Calculated properties

As measured, MgCu2 (Fd-3m) at ambient pressure has a volume of 14.42 Å³/atom (diffraction).
Q: What does EAM (force field) give for C15 MgCu2 (20 GPa)?
A: The cell volume per atom is 13 Å3/atom.

Experiment gives unstrained BaFe2S4 (β, I4/m) a = 7.678, c = 5.292 Å.
Q: What does r2SCAN give for barium monoferrite (BaFe2S4) in I4/m (+1.6% equibiaxial strain in (001))?
A: The lattice parameter a is 7.863 angstrom, the unit-cell edge length c is 5.324 angstrom, the calculated density is 3.806 g/cm^3, the mean distance to the closest neighbouring atom is 2.381 angstrom, the shortest Ba–neighbor distance in the first coordination shell is 3.341 angstrom and the largest Ba–ligand distance in the first coordination shell is 4.151 angstrom.

Experimentally, SiC (phase not stated) has a formation enthalpy of -15 kcal/mol (298 K).
Q: What does r2SCAN give for SiC in C2/c (remark: doubtful: the cells may differ in a second way, such as a distortion that only some of them made, so their differences needn't come from the stated change)?
A: The ΔE_f is 0.6 eV atom⁻¹.

Q: What does r2SCAN give for zinc blende mercury selenide (-1.2% equibiaxial strain in (001))?
A: The strain energy is 0.946 meV/atom and the mean in-plane normal stress in the tension-positive convention is -0.434 GPa.

Q: What does PBEsol give for LaY3O6 in R3 (+1.2% biaxial strain in the (0001) plane)?
A: The average electron effective mass is 0.54 m0.

Task: estimate the PBEsol result for a 2D sheet of ordered MoS0.5Se1.5 (under an in-plane biaxial strain of +1.5%) (remark: doubtful).
Answer: E_vac − E_CBM 4.3 eV

Q: What does r2SCAN give for alpha-germanium telluride in R3m?
A: The calculated lowest direct bandgap is 0.822 eV.

Measurements on RuSi (phase not stated) find a formation enthalpy of -67 kJ/mol (298 K).
Task: estimate the PBEsol result for FeSi-type ruthenium monosilicide.
Answer: ΔE_f -0.7 eV atom⁻¹